DFT results

Crystal & Space group & Case & Theory & V/N [Å3/atom] & measured \\
\hline
β-Sn & - & uniaxially strained by +0.5% along [100] & DFT-PBEsol & 26.9 & unstrained Sn (I41/amd): volume 27.05 Å³/atom (diffraction) \\
monoclinic Al$_4$N$_3$P & #8 & - & DFT (LDA) & 12.3 & - \\